GaAl3N4 (P-43m), neutral N vacancy, 32-atom cell; GGA-PBEsol; calculated widest band gap in the vicinity of the Fermi level: 2.490 eV; calculated HOMO-LUMO gap: 0.000 eV [experiment: Al0.75Ga0.25N (alloy, wurtzite, P63mc): band gap 5.25 eV (film, 300 K, deep-UV photoluminescence)]
bismuth oxyselenide (I4/mmm, No. 139); HSE06+D3(BJ); calculated widest band gap in the vicinity of the Fermi level: 1.144 eV; calculated HOMO-LUMO gap: 1.144 eV
w-boron nitride (P63mc, No. 186), neutral N vacancy, 48-atom cell; HSE06@PBE; calculated widest band gap in the vicinity of the Fermi level: 3.635 eV; calculated HOMO-LUMO gap: 1.288 eV; M_tot per cell: 1 μB; max. atomic spin moment ms: 0.154 μB [experiment: undoped BN (phase not stated): band gap 6.4 eV (300 K, indirect)]
Ti2Pt2SiGe (P-4m2), Ir substituting for Pt, 1 in 8; DFT-LDA; calculated widest band gap in the vicinity of the Fermi level: 0.814 eV; calculated HOMO-LUMO gap: 0.000 eV